Calculated properties

Crystal & Symmetry & System & Theory & Average volume per atom [Å³/atom] & experimental value \\
\hline
Ba1 Fe2 O5 Sm1 & P4/mmm & - & SevenNet-0 (machine-learned potential) & 13.8 & - \\
Ag1 C1 Sc2 Sn1 & P4/mmm & - & r2SCAN meta-GGA & 18.1 & - \\
Al1 Li1 Se2 & I$\bar{4}$2d & - & SevenNet-0 (machine-learned potential) & 24.0 & - \\
Ge1 Ir3 La4 & Pmm2 & at 3 gigapascals & r2SCAN meta-GGA & 24.0 & - \\
Se7 Sn3 Te3 Ti2 & P3m1 & - & rev-vdW-DF2 & 26.1 & - \\
Ag1 Mo1 Pd4 & Pmmm & -1.2% biaxial strain parallel to (010) & EAM (force field) & 15.5 & - \\
C$_4$H$_8$N$_2$O$_2$Se & P$\bar{1}$ & - & HSE06+D3 & 9.9 & - \\
Al1 Ba2 O6 Ta1 & Fm$\bar{3}$m & - & r2SCAN meta-GGA & 12.7 & - \\
Al7 As3 Bi2 P2 & R3m & -0.8% biaxial strain parallel to (0001) & SG4 & 23.9 & - \\
B2 Ca2 O7 Si1 & P$\bar{4}$2$_1$m & +2% axial strain in the [100] direction & GGA-PBEsol & 10.2 & unstrained B2 Ca2 O7 Si1 (P-421m): volume = 10.19 Å³/atom (diffraction) \\
Au3 Mn2 & I4/mmm & - & rSCAN & 16.7 & - \\
UN2O4Br4 & P-1 & - & rVV10 & 22.1 & - \\